tetragonal Li2O7PbTa2 (I4/mmm, #139) by GGA-PBE (remark: doubtful: it includes the strain energy of another functional's geometry) → formation energy from the elements -2.51 eV/atom
Mg4Se3Te (P3m1), +1.6% uniaxial strain along [1-100], other dimensions held by GGA-PBEsol → min. optical phonon freq. at Γ (imag. as negative) 33.86 cm-1, mean high-frequency relative permittivity 5.015, zero-frequency electronic refractive index (directional average) 2.239
tetragonal Fe3MnNi3Pd (P4mm, #99) by optB88-vdW → magnetic moment per atom 1.76 μB per atom
hexagonal RuSi (ruthenium monosilicide) (P63/mmc, #194) by AM05 → D(E) averaged from about 0.2 eV below to about 0.2 eV above EF 0.508 states/eV per atom, average vF 2.393 10⁵ m/s, relative total energy (P213 phase taken as zero) 305.3 meV per atom
ScBSb2 (Cm) by GGA-PBE → formation energy from the elements -0.17 eV/atom
monoclinic GeO7Sc2Si (Cm, #8) by SevenNet-0+D3(BJ) (machine-learned potential) → formation energy from the elements -2.95 eV/atom
trigonal Al3AsPSb (P3m1, #156), +0.75% shear strain between [0001] and [11-20] by r2SCAN meta-GGA → E_strain 0.153 meV per atom, tangential stress 0.272 GPa
monoclinic Fe3Mn (P2/m, #10) by MS2 → calculated energy gap 0.00 eV
Sn2Si3 (R3m) by GGA-PBE (remark: doubtful) → D(E) averaged from about 0.2 eV below to about 0.2 eV above EF 0.023 states/eV per atom
V2MnCo (P4/mmm) by SevenNet-l3i5 (machine-learned potential) → mean atomic volume 12.0 Å³ per atom
orthorhombic ordered Mg0.75Zn0.25O (Cmmm, #65), -3% biaxial strain in the (001) plane by GGA-PBEsol → calculated energy gap 3.53 eV
orthorhombic Nb3O8Ti (Immm, #71), at 8 GPa by r2SCAN meta-GGA → length of lattice vector a 5.883 Å, lattice constant b 6.656 Å, c lattice constant 6.809 Å, theoretical density 5.662 g cm⁻³, average distance from each atom to its closest neighbor 1.955 Å, minimum first-shell coordination distance d_min of Nb 1.976 Å
γ-titanium monohydride (P42/mmc, #131) by PBE+rVV10L → D(E) averaged from about 0.2 eV below to about 0.2 eV above EF 0.567 states/eV per atom
rhombohedral AsGaInN (R3m, #160), -2% biaxial strain in the (11-20) plane by DFT-LDA → calculated energy gap 0.00 eV
2H delafossite AlAuO2 by PBEsol+D3 → mean atomic volume 11.0 Å³ per atom
Co2ZrSi6 (P-3m1) by PET-OMat-S (machine-learned potential) (remark: without LO-TO splitting) → highest phonon wavenumber at q = 0 (without LO–TO splitting) 399 cm-1
rhombohedral O2PbSn (R3m, #160), -3% biaxial strain in the (0001) plane by r2SCAN meta-GGA → E_strain 14.48 meV per atom, average in-plane stress (σxx + σyy)/2 (tensile > 0) -4.385 GPa
GaScAl2O6 (R3), -2.25% biaxial strain in the (0001) plane, other dimensions held by DFT-LDA → hole conductivity effective mass (directional harmonic mean) 1.554 m_e
trigonal ordered Ba0.5Sr0.5In2As2 (P-3m1, #164) by GGA-PBE → length of lattice vector a 4.347 Å, c lattice constant 18.58 Å, theoretical density 5.375 g cm⁻³, average distance from each atom to its closest neighbor 2.861 Å
SnSi3C4 (P3m1), +3% biaxial strain in the (0001) plane by GFN1-xTB (tight binding) → E_strain 30.43 meV per atom, average in-plane stress (σxx + σyy)/2 (tensile > 0) 13.08 GPa
rhombohedral FeNi3 (R-3m, #166), -3.6% uniaxial strain along [0001] by GGA-PBEsol → mean atomic volume 10.4 Å³ per atom; vs measured: unstrained FeNi3 (Pm-3m): volume 11.14 Å³/atom (diffraction)
MoTe2 (molybdenum ditelluride), ultrathin sheet, -1% biaxial strain in its plane by Stillinger-Weber (force field) → min. optical phonon freq. at Γ (imag. as negative) 116.7 cm-1
cubic AlInO3 (Pm-3m, #221) by GGA-PBE → formation energy from the elements -1.84 eV/atom
monoclinic Mn2S3Zn (C2/m, #12), Immm order by optB88-vdW (remark: not the ground state) → D(E) averaged from about 0.4 eV below to about 0.4 eV above EF 0.576 states/eV per atom, near-EF spin polarization -23.77 %, largest single-site spin moment (m_max) 3.820 μ_B
monoclinic Al4CoNi2Ti (Pm, #6) by PET-OMat-S (machine-learned potential) → min. optical phonon freq. at Γ (imag. as negative) 87.10 cm-1
HfSTe, ultrathin sheet, +2.4% biaxial strain in its plane by GGA-PBE → ionization potential 4.88 eV
PbSi4Ge5 (Cm) by GGA-PBEsol → theoretical density 4.940 g cm⁻³, average distance from each atom to its closest neighbor 2.419 Å, length of lattice vector a 20.91 Å, lattice constant b 4.004 Å, c lattice constant 5.695 Å, interaxial angle β in the conventional cell 105.7 degrees
orthorhombic B2Co3Ni (Fmm2, #42), -0.75% uniaxial strain along [010] by GGA-PBE → D(E) averaged from about 0.2 eV below to about 0.2 eV above EF 1.215 states/eV per atom, near-EF spin polarization -53.55 %, largest single-site spin moment (m_max) 0.891 μ_B, E_strain 0.509 meV per atom, uniaxial normal stress (compression negative) -2.051 GPa
tetragonal Hf2O8SiZr (I-4m2, #119) by GGA-PBEsol → electron band mass 0.58 m_e
tetragonal GeMg2O4Zn (P4mm, #99) by SevenNet-l3i5 (machine-learned potential) → mean atomic volume 12.3 Å³ per atom
trigonal C3Ge3HfSi5 (P3m1, #156) by GGA-PBE → D(E) averaged from about 0.4 eV below to about 0.4 eV above EF 0.281 states/eV per atom
wurtzite zinc telluride by DFT-LDA → mean atomic volume 27.1 Å³ per atom; vs measured: volume 27.59 Å³/atom (diffraction)